Co2FeGa (space group Fm-3m) was studied in r2SCAN+DMFT at 600 K with a fixed double counting, where its daylight transmittance of a metal's 10 nm film by DMFT equals 24 %, its paramagnet's gap in DMFT's optics equals 0.0 eV, its weight of the conductivity under 0.5 eV by DMFT, as a share of the bands' equals 55 %, its absorption coefficient at 5000 nm by DMFT equals 19.8 per μm, its reflectance at 5000 nm by DMFT equals 78 % and its solar absorptance of a flat surface by DMFT equals 38 %. When it is measured, the band gap is 0 eV (metallic, no gap).